Calculated properties

hexagonal Ta-Ni-Ga compound TaNiGa (P-6m2, #187) by DFT (r2SCAN) => lattice parameter a 4.128 Å, unit-cell edge length c 2.867 Å, mass per unit volume 12.14 g cm⁻³, average distance from each atom to its closest neighbor 2.516 Å
monoclinic N2S3O (Cc, #9), at a pressure of 8 GPa by r²SCAN+D3(BJ) => lattice parameter a 6.851 Å, unit-cell edge length b 8.245 Å, unit-cell edge length c 6.696 Å, mass per unit volume 2.775 g cm⁻³, average distance from each atom to its closest neighbor 1.545 Å, shortest N nearest-neighbour distance 1.551 Å; vs measured: N2S3O (Cc): a = 7.617, b = 9.23, c = 7.05 Å (93 K, X-ray diffraction, on the paper's own axes)
Ti6TeSe3 (Amm2) by r²SCAN+rVV10 => lattice parameter a 4.797 Å, unit-cell edge length b 4.798 Å, unit-cell edge length c 17.02 Å, mass per unit volume 5.526 g cm⁻³, average distance from each atom to its closest neighbor 2.618 Å
monoclinic Cd4SSe3 (Pm, #6), +1.6% (001) biaxial strain by hybrid DFT (HSE06) => lattice parameter a 7.122 Å, unit-cell edge length b 4.370 Å, unit-cell edge length c 7.330 Å, mass per unit volume 5.231 g cm⁻³, average distance from each atom to its closest neighbor 2.617 Å, shortest S nearest-neighbour distance 2.567 Å
BaNiPF (P4/nmm), -0.8% biaxial strain in the (001) plane by DFT (r2SCAN) => lattice parameter a 4.033 Å, unit-cell edge length c 9.136 Å, mass per unit volume 5.497 g cm⁻³, average distance from each atom to its closest neighbor 2.429 Å, shortest P nearest-neighbour distance 2.253 Å, distance from phosphorus to the furthest atom in its first coordination sphere 2.253 Å
monoclinic SiO2 (silica) (C2, #5) by hybrid DFT (HSE06) => lattice parameter a 5.105 Å, unit-cell edge length b 8.737 Å, unit-cell edge length c 8.367 Å, mass per unit volume 2.139 g cm⁻³, average distance from each atom to its closest neighbor 1.608 Å, angle between the a and c axes of the conventional cell 91.52 °; vs measured: SiO2 (α): density 2.6 g/cm³
tetragonal W-Ru-Al compound WRu5Al4 (P4/mmm, #123) by DFT (r2SCAN) => lattice parameter a 3.002 Å, unit-cell edge length c 15.10 Å, mass per unit volume 9.732 g cm⁻³, average distance from each atom to its closest neighbor 2.585 Å
CdV2O6 (C2/m) by DFT (PBEsol) (remark: doubtful) => lattice parameter a 10.06 Å, angle between the a and c axes of the conventional cell 101.8 °; vs measured: a = 9.37, c = 6.955 Å (powder X-ray diffraction, on the paper's own axes)
trigonal scandium indium gallium nitride (ScInGaN3) (P3m1, #156), [0001] axis strained uniaxially by +1.5% by DFT (r2SCAN) => lattice parameter a 3.169 Å, unit-cell edge length c 7.794 Å, mass per unit volume 6.651 g cm⁻³, average distance from each atom to its closest neighbor 2.221 Å, shortest In nearest-neighbour distance 2.303 Å, distance from indium to the furthest atom in its first coordination sphere 2.321 Å
monoclinic TaPt2S3Se3 (Cm, #8) by r²SCAN+D3(BJ) => lattice parameter a 12.95 Å, unit-cell edge length b 3.551 Å, unit-cell edge length c 8.381 Å, mass per unit volume 8.091 g cm⁻³, average distance from each atom to its closest neighbor 2.425 Å, angle between the a and c axes of the conventional cell 105.6 °
rhombohedral Ge3Si11 (R3m, #160), [1-100] axis strained uniaxially by +2.4% by hybrid DFT (HSE06) => lattice parameter a 3.945 Å, unit-cell edge length c 66.27 Å, mass per unit volume 2.983 g cm⁻³, average distance from each atom to its closest neighbor 2.368 Å, shortest Ge nearest-neighbour distance 2.394 Å, distance from germanium to the furthest atom in its first coordination sphere 2.414 Å
cubic scandium tantalum oxide (Sc3TaO) (Pm-3m, #221) by DFT (r2SCAN) => lattice parameter a 4.420 Å, mass per unit volume 6.382 g cm⁻³, average distance from each atom to its closest neighbor 2.393 Å, average distance d_avg from Ta to the 12 nearest atoms 3.125 Å
zincblende magnesium selenide (F-43m, #216) by DFT (r2SCAN) => lattice parameter a 5.939 Å, mass per unit volume 3.275 g cm⁻³, average distance from each atom to its closest neighbor 2.572 Å, average distance d_avg from Mg to the 4 nearest atoms 2.572 Å; vs measured: MgSe (phase not stated): density 4.21 g/cm³
Al3GaP2As2 (Amm2), -0.8% uniaxial strain along [100] by DFT (r2SCAN) => lattice parameter a 3.911 Å, unit-cell edge length b 7.882 Å, unit-cell edge length c 11.18 Å, mass per unit volume 3.493 g cm⁻³, average distance from each atom to its closest neighbor 2.395 Å, shortest P nearest-neighbour distance 2.379 Å
monoclinic RbAsF4 (C2, #5) by DFT (PBEsol) => lattice parameter a 8.001 Å, unit-cell edge length b 4.722 Å, unit-cell edge length c 6.476 Å, mass per unit volume 3.455 g cm⁻³, average distance from each atom to its closest neighbor 2.012 Å, average distance d_avg from Rb to the 10 nearest atoms 3.102 Å
trigonal gallium aluminum nitride (GaAl2N3) (P3m1, #156) by DFT (r2SCAN) => lattice parameter a 3.121 Å, unit-cell edge length c 7.647 Å, mass per unit volume 4.266 g cm⁻³, average distance from each atom to its closest neighbor 1.897 Å, shortest Ga nearest-neighbour distance 1.930 Å, distance from gallium to the furthest atom in its first coordination sphere 1.960 Å
tetragonal Y-Sc-Cu compound Y2ScCu3 (P4/mmm, #123) by DFT (r2SCAN) => lattice parameter a 3.388 Å, unit-cell edge length c 10.16 Å, mass per unit volume 5.887 g cm⁻³, average distance from each atom to its closest neighbor 2.888 Å
Rb2NaZrOF5 (I4mm) by DFT (r2SCAN) => lattice parameter a 6.133 Å, unit-cell edge length c 8.763 Å, mass per unit volume 3.991 g cm⁻³, average distance from each atom to its closest neighbor 2.251 Å
monoclinic SrOBr (C2/m, #12), at a pressure of 3 GPa by r²SCAN+D3(BJ) => lattice parameter a 6.058 Å, unit-cell edge length b 5.254 Å, unit-cell edge length c 7.857 Å, mass per unit volume 4.875 g cm⁻³, average distance from each atom to its closest neighbor 2.297 Å, shortest Br nearest-neighbour distance 2.956 Å
cubic Ta-Ni compound TaNi5 (F-43m, #216), [111] axis strained uniaxially by +1.2% by DFT (r2SCAN) => lattice parameter a 6.529 Å, mass per unit volume 11.32 g cm⁻³, average distance from each atom to its closest neighbor 2.425 Å, shortest Ta nearest-neighbour distance 2.694 Å, distance from tantalum to the furthest atom in its first coordination sphere 2.861 Å, average strain perpendicular to the loading direction -0.325 %
Hf2RhCu3 (P4mm), at 8 GPa by DFT (r2SCAN) => lattice parameter a 3.264 Å, unit-cell edge length c 8.177 Å, mass per unit volume 12.40 g cm⁻³, average distance from each atom to its closest neighbor 2.642 Å, shortest Cu nearest-neighbour distance 2.604 Å, distance from copper to the furthest atom in its first coordination sphere 2.843 Å
trigonal cadmium zinc selenide (CdZn2Se3) (P3m1, #156), at a pressure of 3 GPa by hybrid DFT (HSE06) => lattice parameter a 4.057 Å, unit-cell edge length c 10.04 Å, mass per unit volume 5.568 g cm⁻³, average distance from each atom to its closest neighbor 2.458 Å, shortest Se nearest-neighbour distance 2.424 Å, distance from selenium to the furthest atom in its first coordination sphere 2.602 Å
skutterudite iridium triantimonide by DFT (r2SCAN) => lattice parameter a 9.327 Å, mass per unit volume 9.128 g cm⁻³, average distance from each atom to its closest neighbor 2.636 Å, shortest Ir nearest-neighbour distance 2.636 Å, distance from iridium to the furthest atom in its first coordination sphere 2.636 Å; vs measured: a = 9.253 Å (skutterudite, 298 K), density 9.35 g/cm³ (skutterudite, 298 K, X-ray density)
hexagonal Ta4C2SiGe (P-6m2, #187) by DFT (r2SCAN) => lattice parameter a 3.241 Å, unit-cell edge length c 12.25 Å, mass per unit volume 12.64 g cm⁻³, average distance from each atom to its closest neighbor 2.319 Å